How well do first-principles methods describe Co3O4 (Fd-3m)?

### Bulk modulus
| source | value | notes |
|---|---|---|
| measured | 190 GPa | - |
| measured | 190.5 GPa | polycrystal, 295 K, resonant ultrasound spectroscopy |
| HSEsol | 252 GPa | calculated |
| r2SCAN+U | 220 GPa | calculated |
| RPBE | 187 GPa | calculated |
| HSE06 | 233 GPa | calculated |
| PBE0 | 234 GPa | calculated |
| LDA | 255 GPa | calculated |
| vdW-DF-cx | 224 GPa | calculated |
| PET-OMat-S (machine-learned potential) | 192 GPa | calculated |
| vdW-DF3-opt2 | 218 GPa | calculated |
| GGA-PBE | 206 GPa | calculated |
| r²SCAN | 230 GPa | calculated |
| PBE+U | 201 GPa | calculated |
| BEEF-vdW | 193 GPa | calculated |
| GGA-PBEsol | 232 GPa | calculated |

### Highest zone-center phonon (calculated without LO-TO splitting)
| source | value | notes |
|---|---|---|
| measured | 689.6 cm⁻¹ | polycrystal, 295 K, Raman |
| optB86b-vdW | 632 cm⁻¹ | calculated |
| GGA-PBEsol | 639 cm⁻¹ | calculated |
| LAK | 675 cm⁻¹ | calculated |
| PBEsol+U | 697 cm⁻¹ | calculated |
| r2SCAN+rVV10 | 694 cm⁻¹ | calculated |
| r²SCAN | 687 cm⁻¹ | calculated |
| revPBE | 608 cm⁻¹ | calculated |
| PBE0 | 742 cm⁻¹ | calculated |
| r2SCAN+U, harmonic | 711 cm⁻¹ | calculated |
| HSEsol | 757 cm⁻¹ | calculated |
| HSE06 | 740 cm⁻¹ | calculated |
| optB88-vdW | 632 cm⁻¹ | calculated |
| GGA-PBE | 619 cm⁻¹ | calculated |
| LDA | 658 cm⁻¹ | calculated |

### Curie-Weiss temperature
| source | value | notes |
|---|---|---|
| measured | -53 K | spinel, fit with temperature-independent susceptibility term |
| measured | -115 K | spinel |
| measured | -110 K | spinel |
| r2SCAN+U fit to orders | -74 K | calculated |
| r2SCAN+U | -74 K | calculated |

### Formation energy
| source | value | notes |
|---|---|---|
| measured | -880.7 kJ/mol, or -1.304 eV/atom | formation enthalpy, 298 K |
| measured | -891 kJ/mol, or -1.319 eV/atom | formation enthalpy |
| measured | -892 kJ/mol, or -1.32 eV/atom | formation enthalpy, cubic |
| measured | -887.6 kJ/mol, or -1.314 eV/atom | formation enthalpy, 298 K |
| optB86b-vdW | -1.182 eV/atom | calculated |
| r2SCAN+rVV10 | -1.41 eV/atom | calculated |
| BLYP | -1.163 eV/atom | calculated |
| r2SCANh | -1.498 eV/atom | calculated |
| PBE+U | -1.32 eV/atom | calculated |
| GGA-PBE | -1.018 eV/atom | calculated |
| vdW-DF2 | -1.377 eV/atom | calculated |
| HSEsol | -1.514 eV/atom | calculated |
| LDA | -1.369 eV/atom | calculated |
| GGA-PBEsol | -1.115 eV/atom | calculated |
| r²SCAN | -1.365 eV/atom | calculated |
| r2SCAN+U | -1.309 eV/atom | calculated |
| HSE06 | -1.459 eV/atom | calculated |
| PBE0 | -1.474 eV/atom | calculated |

### Lattice constant a
| source | value | notes |
|---|---|---|
| measured | 8.07 Å | spinel |
| measured | 8.083 Å | spinel |
| measured | 8.11 Å | spinel |
| r2SCAN0 | 8.033 Å | calculated |
| vdW-DF-cx | 8.013 Å | calculated |
| LAK | 8.16 Å | calculated |
| LDA | 7.89 Å | calculated |
| PBE+U | 8.163 Å | calculated |
| vdW-DF3-opt2 | 8.045 Å | calculated |
| HSE06 | 8.055 Å | calculated |
| r2SCAN+D4 | 8.028 Å | calculated |
| GGA-PBE | 8.094 Å | calculated |
| revTPSS | 8.06 Å | calculated |
| GGA-PBEsol | 7.975 Å | calculated |
| r2SCAN+U | 8.084 Å | calculated |
| r²SCAN | 8.045 Å | calculated |
| BLYP | 8.205 Å | calculated |

### Young's modulus
| source | value | notes |
|---|---|---|
| measured | 219 GPa | polycrystal, 295 K, resonant ultrasound spectroscopy |
| r2SCAN+rVV10 | 235 GPa | calculated |
| PBE0 | 258 GPa | calculated |
| vdW-DF2 | 212 GPa | calculated |
| vdW-DF3-opt2 | 218 GPa | calculated |
| HSEsol | 263 GPa | calculated |
| r2SCAN+U | 235 GPa | calculated |
| vdW-DF-cx | 215 GPa | calculated |
| GGA-PBEsol | 221 GPa | calculated |
| revPBE | 215 GPa | calculated |
| r²SCAN | 238 GPa | calculated |
| GGA-PBE | 218 GPa | calculated |
| LDA | 226 GPa | calculated |
| r2SCAN+D4 | 238 GPa | calculated |
| HSE06 | 257 GPa | calculated |